formula  space group  case  functional  remark  result  experimental value
Pd<sub>10</sub>Pb<sub>2</sub>BiSb  I4/mmm  -  MACE-MPA-0 (machine-learned potential)  -  K<sub>0</sub> 111 GPa  -
Ta<sub>2</sub>Mo  P-3m1  neutral C<sub>i</sub>, 36 atoms per supercell  TASK  -  density of states within about 0.4 eV of the Fermi energy 0.788 states/eV per atom  -
rock-salt SnSe  Fm-3m  (110) surface, 6.3 Å film  HSE03  -  workfunction 4.3 eV  SnSe (Pnma): work function = 3.9 eV
TiRuRhAl  F-43m  -  r2SCAN-L  -  density of states within about 0.2 eV of the Fermi energy 0.064 states/eV per atom  -
YAuBi<sub>2</sub>  P4/nmm  (101) face, 8.3 Å slab  optB86b-vdW  -  workfunction 4.3 eV  -
Cu<sub>6</sub>SnWSe<sub>8</sub>  I-4m2  Zn<sub>Cu</sub>, 1 out of 12  r²SCAN  doubtful: the moment doesn't fit the electron count, so bands are partly filled on this k-mesh  net μ<sub>spin</sub> per cell 0.889 Bohr magnetons; largest atomic spin magnetic moment 0.495 Bohr magnetons  -
ordered Hf<sub>0.8</sub>Zr<sub>0.2</sub>S<sub>1.6</sub>Te<sub>0.4</sub>  P3m1  neutral V<sub>S</sub> (site 4 of 8), 45-atom host supercell, chemical potentials taken from the elemental phases  PET-OMAD-S (machine-learned potential)  doubtful: it includes the strain energy of another functional's geometry  formation energy 3.4 eV  -
Au<sub>4</sub>Ag<sub>5</sub>In  C2/m  (100) face, 7.2 Å slab  HSE12  doubtful: it includes the strain energy of another functional's geometry  surface formation energy 1.0 J/m^2  -
ScCuO<sub>2</sub>  -  film with its surfaces parallel to the (11-20) planes, ~10 Å thick, outermost Sc replaced by In  LDA  -  electron affinity (EA) 3.9 eV  -
Ta<sub>7</sub>WC<sub>4</sub>  Pm  vanadium at the Ta position (site 5 of 7), 1 out of 14  LDA  -  density of states within about 0.4 eV of the Fermi energy 0.347 states/eV per atom  -
CsNa2TaSe4  I-42m  -  mTASK  -  CBM effective mass 1.36 mₑ  -
NaLi<sub>2</sub>MoO<sub>3</sub>F<sub>3</sub>  R3  -  HSE  -  formation energy from the elements -2.6 eV/atom  -
PtAu<sub>5</sub>  Cmmm  (010) face, 11.9 Å slab  GGA-PBEsol  doubtful: the k-mesh, or the interpolation on it, may be too coarse  density of states within about 0.2 eV of the Fermi energy 0.323 states/eV per atom  -
Ru<sub>2</sub>Ge<sub>3</sub>  I4/mmm  -  LDA  -  total magnetic moment per atom 0.1 μB/atom  -
Ga3AlSb3As  Amm2  -  MACE-MPA-0 (machine-learned potential)  -  V/N 28 Å³/atom  -
InSbTe<sub>2</sub>  R-3m  (10-10) face, 6.4 Å slab  SCAN+rVV10  -  electron affinity (EA) 4.7 eV  -
Ti<sub>4</sub>IrAu  P4/mmm  -  vdW-DF-C09  doubtful: it includes the strain energy of another functional's geometry  formation energy from the elements -0.6 eV/atom  -
RbPb<sub>2</sub>Br<sub>5</sub>  Fmmm  -  B3PW91  -  theoretical width of the largest electronic gap close to E<sub>F</sub> 4.310 eV; theoretical E<sub>LUMO</sub> − E<sub>HOMO</sub> 4.310 eV  RbPb2Br5 (tetragonal layered, I4/mcm): optical gap = 3.51 eV (powder, optical absorption spectroscopy)
Sr6S5Se  C2/m  -  HSE  -  separation of the closest pair of atoms 2.989 Å  -
HfTa<sub>2</sub>Mn<sub>3</sub>  P4/mmm  -  MACE-MPA-0 (machine-learned potential)  -  K<sub>0</sub> 223 GPa  -
YInAl<sub>6</sub>N<sub>8</sub>  Pm  -  CAM-B3LYP  -  theoretical width of the largest electronic gap close to E<sub>F</sub> 6.437 eV; theoretical E<sub>LUMO</sub> − E<sub>HOMO</sub> 6.437 eV  -
Nb<sub>3</sub>Mo<sub>3</sub>CuAl  R3  Au<sub>Cu</sub>, 1 out of 4  vdW-DF-cx  doubtful: it includes the strain energy of another functional's geometry  ΔE<sub>sub</sub> -0.6 eV  -
InGaAlP<sub>3</sub>  Cmc2<sub>1</sub>  (110) face, 3.9 Å slab  GGA-PBEsol  -  E<sub>vac</sub> − E<sub>VBM</sub> 5.8 eV  -
ordered Ga<sub>1.5</sub>Al<sub>1.5</sub>N<sub>2</sub>P  P3m1  neutral V<sub>N</sub> (site 3 of 4), 36-atom host supercell, chemical potentials taken from the elemental phases  GGA-PBEsol  -  formation energy 3.7 eV  -
C40 VSi<sub>2</sub>  P6<sub>2</sub>22  -  GGA-PBEsol  -  formation energy from the elements -0.6 eV/atom  formation enthalpy = -112.4 kJ/mol (powder, high-temperature calorimetry)
Hg<sub>6</sub>SeTe<sub>5</sub>  P2  Cd<sub>Hg</sub> (site 3 of 4), 1 out of 12  HSE  -  theoretical width of the largest electronic gap close to E<sub>F</sub> 1.199 eV; theoretical E<sub>LUMO</sub> − E<sub>HOMO</sub> 1.199 eV  -
InSnSb  R3m  -  HSE  doubtful: it includes the strain energy of another functional's geometry  formation energy from the elements 0.0 eV/atom  -
Sc<sub>3</sub>Ni<sub>2</sub>In<sub>4</sub>  P-6  neutral Ni<sub>In</sub> (11-fold site), 27-atom host supercell, chemical potentials taken from the elemental phases  SevenNet-l3i5 (machine-learned potential)  -  formation energy 0.2 eV  -
CaBi<sub>2</sub>S<sub>4</sub>  R-3m  -  rVV10  -  minimum optical phonon frequency ω<sub>min</sub> at the Γ point (imaginary modes negative) 30.89 cm⁻¹  -
Ba2ZnBiSb  Cmc21  -  HSE  -  excess enthalpy over a mechanical mixture of Cmc21 Ba<sub>2</sub>ZnBi<sub>2</sub> and Cmc21 Ba<sub>2</sub>ZnSb<sub>2</sub> -0.585 meV per atom  -
LaCuO<sub>3</sub>  Ama2  (010) face, 6.3 Å slab  r2SCAN+rVV10  -  surface formation energy 1.2 J/m^2  -
Ti<sub>6</sub>Ru<sub>7</sub>Al<sub>16</sub>  Fm-3m  -  r²SCAN  -  density of states within about 0.4 eV of the Fermi energy 0.703 states/eV per atom  -